We ran HSEsol on a sheet of SnBiSbTe₄ [R3m] (2 layers) and found that its calculated electronic band gap is 0.65 eV.

When the (010) ZnSiPAs surface [Cc] (7.7 Å film) is calculated with r2SCAN meta-GGA, the conduction band minimum below the vacuum level is 4.59 eV.

When the (111) Cu3Au-type MnPt₃ surface (8.9 Å film) is calculated with DFT-LDA, the electronic DOS in a window of about ±0.2 eV centered on the Fermi energy is 1.114 states/eV per atom, the spin polarization P close to the Fermi level is 14.36 % and the maximum local spin moment is 3.660 μB.

When the (110) zinc-blende InP surface (8.3 Å film) is calculated with HSE06@PBE, the calculated electronic band gap is 1.96 eV. When bulk InP (F-43m) is measured, the band gap is 1.41 eV.

We ran DFT (PBE) on the (010) CdZn₃O₄ surface [Cm] (6.6 Å film) and found that its calculated electronic band gap is 1.17 eV. Measurements on CdZn3O4 (alloy, P63mc) find a band gap of 2.46 eV (film, near-band-edge luminescence).

We ran HSE06@PBE on the (11-20) Li₂TaNbO₆ surface [R-3] (5.2 Å film) (remark: doubtful: the cells may differ in a second way, such as a distortion that only some of them made, so their differences needn't come from the stated change) and found that its valence band maximum below the vacuum level is 7.85 eV.

When the (11-20) Al₂NP surface [P3m1] (8.7 Å film) is calculated with DFT (PBE), the valence band maximum below the vacuum level is 5.06 eV.

When the (10-10) MnFe₂ surface [P-3m1] (6.8 Å film) is calculated with r2SCAN meta-GGA, the net magnetic moment μ is 2.44 μB/atom.

When the (11-20) GaAlNP surface [R3m] (7.1 Å film) is calculated with HSEsol, the calculated smallest valence-to-conduction band gap at the same k-point is 1.762 eV.

We ran revTPSS on N substituting for O (next to 3 Sn and 1 Zn) in MgZnSn4O10 [Amm2] (5% N) and found that its net spin magnetization integrated over the cell is 1 μB and its maximum local spin moment is 0.528 μB.

When Sb replacing Si (site 1 of 5) in SnSi₅Ge₅C [Pm] (1 in 10) is calculated with DFT-LDA, the electronic DOS in a window of about ±0.4 eV centered on the Fermi energy is 0.137 states/eV per atom.

When the (100) SnSiO₄ surface [Pmn2₁] (7.4 Å film) is calculated with DFT (PBE), the conduction band minimum below the vacuum level is 5.79 eV.

We ran revPBE on the (110) surface of Mn2ZnAl [P4/mmm] (3.8 Å film) and found that its E_vac − EF is 3.98 eV.

When SrZrO3 [P4/mbm] is calculated with MACE-MPA-0+D3(BJ) (machine-learned potential), the formation energy from the elements is -3.47 eV/atom. Experimentally, SrZrO3 (Pnma) has a formation enthalpy of -1767.3 kJ/mol (298 K).

When Ru₄IrCu₃Al₆ [Amm2] is calculated with PET-OMAD-S (machine-learned potential), the bulk elastic modulus is 181 GPa.

When a sheet of GeSb2Te4 [R3m] (2 layers) is calculated with r²SCAN+rVV10, the cleavage energy Ecl is 0.35 J/m².

We ran DFT (PBE) on a neutral missing Hg atom in HgZnSiSe₄ [I-4] (35-atom cell) (remark: doubtful: the moment doesn't fit the electron count, so bands are partly filled on this k-mesh) and found that its net spin magnetization integrated over the cell is 1.715 μB and its maximum local spin moment is 0.121 μB.

When the (001) facet of osbornite (TiN) (8.4 Å film) is calculated with DFT (PBE) (remark: doubtful: it includes the strain energy of another functional's geometry), the surface formation energy is 1.24 J/m².

When the (100) HfTiSi₂ surface [Pmn2₁] (5.5 Å film) is calculated with optB88-vdW, the electronic DOS in a window of about ±0.2 eV centered on the Fermi energy is 0.537 states/eV per atom.

We ran HSE06@PBE on a neutral Si-on-P antisite in chalcopyrite MgSiP2 [I-42d] (32-atom cell) and found that its calculated energy gap between occupied and unoccupied states is 1.035 eV, its net spin magnetization integrated over the cell is 1 μB and its maximum local spin moment is 0.191 μB.

When a neutral missing O atom (3-fold site) in ScInO₃ [P6₃/mmc] (30-atom cell, from the pure elements) is calculated with DFT (PBEsol) (remark: doubtful), the E_form is 6.37 eV.

When a neutral As vacancy (site 4 of 4) in Ga5PAs4 [Cm] (30-atom cell, from the pure elements) is calculated with PBE+D3(BJ) (remark: doubtful: it includes the strain energy of another functional's geometry), the E_form is 3.05 eV.

When Mg₂Pt₃O₈ [R-3m] is calculated with DFT (PBEsol), the lattice parameter a is 6.029 Å, the unit-cell parameter c is 14.51 Å, the density is 8.308 g/cm^3, the avg. NN distance rNN is 2.034 Å and the shortest interatomic distance is 2.003 Å.

When the (11-20) Mg₂ZnO₃ surface [P-3m1] (9.0 Å film) is calculated with HSE06 hybrid DFT, the valence band maximum below the vacuum level is 5.61 eV.

When LuAgSe₂ [P2₁2₁2₁] is calculated with HSE06@PBE, the calculated electronic band gap is 2.20 eV.

When Cr₂C [P-3m1] is calculated with DFT (PBEsol), the formation energy from the elements is -0.12 eV/atom.

When a neutral N vacancy (next to 3 Si) in GeSi5N8 [I-4] (28-atom cell, from the pure elements) is calculated with PBEsol+D3 (remark: doubtful: it includes the strain energy of another functional's geometry), the E_form is 5.69 eV.

We ran MS2 on a sheet of MoSeTe [P6₃mc] (3 layers) (remark: doubtful) and found that its valence band maximum below the vacuum level is 5.68 eV.

We ran DFT-LDA on the (100) Si₃C₂Ge surface [I-4m2] (4.9 Å film) (remark: doubtful: it includes the strain energy of another functional's geometry) and found that its surface formation energy is 1.76 J/m².

We ran revTPSS on the (100) HfSiO₄ surface [P-42₁m] (9.0 Å film) and found that its conduction band minimum below the vacuum level is 2.62 eV.

We ran PET-OMat-S+D3(BJ) (machine-learned potential) on TaNbBr₅Cl₃ [P1] and found that its G_VRH is 7.96 GPa, its Hill Young's modulus EH is 20.36 GPa, its maximum zone-centre vibrational frequency of the computational cell is 341.5 cm⁻¹ and its mixing energy relative to Nb₂Br₅Cl₃ and Ta₂Br₅Cl₃ in the Cm structure is -4.077 meV/atom.

When a neutral Ta vacancy in TaNbC2 [P4/mmm] (32-atom cell, from the pure elements) is calculated with DFT (PBEsol) (remark: doubtful), the E_form is 4.77 eV.